formula; space group; case; measured; functional; result
FeRh₃Al₂; No. 123; -; -; LDA; "density of states within about 0.2 eV of the Fermi level 0.546 states/eV per atom; spin polarisation near the Fermi level -64.21 %; largest spin moment on one atom 3.025 μB"
ordered Cd₀.₅Mg₀.₅S₀.₅Te₀.₅; No. 25; -; -; r2SCAN; volume 28.8 Å³/atom
Rh₃In₄; No. 65; -; -; PET-OMAD-S (machine-learned potential); lowest optical phonon at the zone centre (negative if imaginary) 74.68 cm⁻¹
Ag₄TiTe₄; No. 121; -; -; PBEsol+DMFT; calculated band gap 1.00 eV
La3LuO6; P3m1; at 5 GPa; -; LDA; volume 14.2 Å³/atom
Mg₃BN₃ (magnesium boron nitride); No. 123; +1% biaxial strain in the (001) plane; -; LDA; "energy relative to the unstrained cell 1.929 meV/atom; mean in-plane stress, positive in tension 2.882 GPa"
MgHfCoGa; No. 216; on the lattice of MgHfRhGa; -; vdW-DF2; "density of states within about 0.2 eV of the Fermi level 0.702 states/eV per atom; mean Fermi velocity 3.144 10⁵ m/s; spin polarisation near the Fermi level -42.96 %; largest spin moment on one atom 1.077 μB"
Mg₃La; No. 194; -; Mg3La (Fm-3m): volume = 26.16 Å³/atom (diffraction); PET-MAD-S 1.6 (machine-learned potential); volume 27.3 Å³/atom